DFT results

In₇GaSe₇S (Pm), neutral O at an interstitial site, 32-atom supercell | DFT-LDA | calculated maximum bandgap in the neighbourhood of the Fermi energy 0.453 eV | calculated gap between the highest occupied and lowest unoccupied levels 0.453 eV
sodium indium chloride (Na₃InCl₆) (R3) | DFT-LDA | calculated maximum bandgap in the neighbourhood of the Fermi energy 3.438 eV | calculated gap between the highest occupied and lowest unoccupied levels 3.438 eV
rocksalt potassium bromide (Fm-3m), neutral missing Br atom, 54-atom supercell | DD-RSH-CAM | calculated maximum bandgap in the neighbourhood of the Fermi energy 5.035 eV | calculated gap between the highest occupied and lowest unoccupied levels 2.299 eV | cell spin magnetic moment 1 μ_B | maximum atom-resolved spin moment 0.007 μ_B; vs observed: undoped KBr (Fm-3m): band gap 7.4 eV
potassium rhodium telluride (KRhTe₂) (R-3m), neutral O at an interstitial site, 28-atom supercell | HSE06 hybrid DFT | calculated maximum bandgap in the neighbourhood of the Fermi energy 1.057 eV | calculated gap between the highest occupied and lowest unoccupied levels 1.057 eV
tetragonal rutile tin dioxide, Cu on the Sn site, 1 of 8 replaced | HSE06 hybrid DFT (remark: doubtful: a hybrid seldom loses a moment, so this one has probably kept a false state from its start) | calculated maximum bandgap in the neighbourhood of the Fermi energy 1.904 eV | calculated gap between the highest occupied and lowest unoccupied levels 0.000 eV | cell spin magnetic moment 0.000 μ_B | maximum atom-resolved spin moment 0.001 μ_B; vs observed: SnO2 (P42/mnm): band gap 3.5 eV (n-type electrode)
scandium indium oxide (Sc₃InO₆) (R-3) | DFT (PBEsol) | calculated maximum bandgap in the neighbourhood of the Fermi energy 4.321 eV | calculated gap between the highest occupied and lowest unoccupied levels 4.321 eV
CdSb₂Se₄ (C2/m), Bi on the Sb site, 1 of 12 replaced | HSE06+D3(BJ) | calculated maximum bandgap in the neighbourhood of the Fermi energy 0.882 eV | calculated gap between the highest occupied and lowest unoccupied levels 0.882 eV
SrGa₂B₂O₇ (R32), Ge on the Ga site, 12.5% Ge substitution | DFT (PBEsol) | calculated maximum bandgap in the neighbourhood of the Fermi energy 3.013 eV | calculated gap between the highest occupied and lowest unoccupied levels 0.100 eV
AgAlS2 (P3m1), As substituting for Ag, 1 in 9 | DD-r2SCANH | calculated maximum bandgap in the neighbourhood of the Fermi energy 1.256 eV | calculated gap between the highest occupied and lowest unoccupied levels 1.201 eV | cell spin magnetic moment 2 μ_B | maximum atom-resolved spin moment 0.535 μ_B; vs observed: undoped AgAlS2 (I-42d): band gap 3.13 eV (single crystal, room-temperature gap)
scandium aluminum nitride (ScAlN₂) (P2/m), neutral missing N atom (site 3 of 4), 32-atom supercell | HSE06 hybrid DFT | calculated maximum bandgap in the neighbourhood of the Fermi energy 0.988 eV | calculated gap between the highest occupied and lowest unoccupied levels 0.000 eV
Cd₂SPo (I-42d), Bi on the Po site, 1 of 8 replaced | TASK | calculated maximum bandgap in the neighbourhood of the Fermi energy 0.364 eV | calculated gap between the highest occupied and lowest unoccupied levels 0.364 eV
potassium sodium molybdenum oxide (K₃NaMo₂O₈) (P-3m1), neutral missing O atom (2-fold site), 42-atom supercell | r2SCANh | calculated maximum bandgap in the neighbourhood of the Fermi energy 2.995 eV | calculated gap between the highest occupied and lowest unoccupied levels 2.995 eV
gallium aluminum phosphide (Ga₇AlP₈) (Cm) | TASK | calculated maximum bandgap in the neighbourhood of the Fermi energy 1.484 eV | calculated gap between the highest occupied and lowest unoccupied levels 1.484 eV
RbVOBr₄ (C2), neutral Br interstitial, 28-atom supercell | HSE06+D3(BJ) (remark: doubtful) | calculated maximum bandgap in the neighbourhood of the Fermi energy 1.473 eV
magnesium pyrovanadate (C2/m), neutral missing O atom (4-fold site), 33-atom supercell | HSE06 hybrid DFT | calculated maximum bandgap in the neighbourhood of the Fermi energy 2.409 eV | calculated gap between the highest occupied and lowest unoccupied levels 2.409 eV | cell spin magnetic moment 2 μ_B | maximum atom-resolved spin moment 0.761 μ_B
LiNbO3-type zinc metatitanate | DFT (PBEsol) | calculated maximum bandgap in the neighbourhood of the Fermi energy 2.891 eV | calculated gap between the highest occupied and lowest unoccupied levels 2.891 eV; vs observed: ZnTiO3 (R-3): band gap 3.1 eV
Sc₂CrSbO₈ (Cmmm), Ca on the Sc site, 1 of 8 replaced | HSE06 hybrid DFT | calculated maximum bandgap in the neighbourhood of the Fermi energy 1.311 eV | calculated gap between the highest occupied and lowest unoccupied levels 0.000 eV | maximum atom-resolved spin moment 1.344 μ_B
cesium scandium sulfide (CsScS₂) (R-3m), Pb on the Sc site, 1 of 7 replaced | DFT (PBEsol) (remark: doubtful: the moment doesn't fit the electron count, so bands are partly filled on this k-mesh) | calculated maximum bandgap in the neighbourhood of the Fermi energy 1.241 eV | calculated gap between the highest occupied and lowest unoccupied levels 0.000 eV
magnesium nickel oxide (Mg₅NiO₆) (C2/m), neutral missing O atom (site 2 of 2), 36-atom supercell | HSE06 hybrid DFT (remark: doubtful) | calculated maximum bandgap in the neighbourhood of the Fermi energy 2.048 eV
magnesium selenide (MgSe₂) (Pnnm), neutral missing Mg atom, 24-atom supercell | DSH | calculated maximum bandgap in the neighbourhood of the Fermi energy 1.960 eV | calculated gap between the highest occupied and lowest unoccupied levels 0.000 eV | maximum atom-resolved spin moment 0.000 μ_B
indium gallium aluminum phosphide (InGa₅Al₂P₈) (Pm), neutral Al-on-Ga antisite (site 1 of 5), 32-atom supercell | DFT (PBEsol) | calculated maximum bandgap in the neighbourhood of the Fermi energy 1.359 eV | calculated gap between the highest occupied and lowest unoccupied levels 1.359 eV
Ag₄CdGe₂S₇ (Cc), Zn on the Ge site (site 2 of 2), 1 of 4 replaced | PBEsol+D3(BJ) | calculated maximum bandgap in the neighbourhood of the Fermi energy 0.741 eV | calculated gap between the highest occupied and lowest unoccupied levels 0.000 eV
CuB₂SnO₆ (P-1) | HSE06 hybrid DFT (remark: doubtful) | calculated maximum bandgap in the neighbourhood of the Fermi energy 3.891 eV
Ag₂H₂OFI (P2₁), neutral missing Ag atom (7-fold site), 28-atom supercell | vdW-DF | calculated maximum bandgap in the neighbourhood of the Fermi energy 1.742 eV | calculated gap between the highest occupied and lowest unoccupied levels 0.000 eV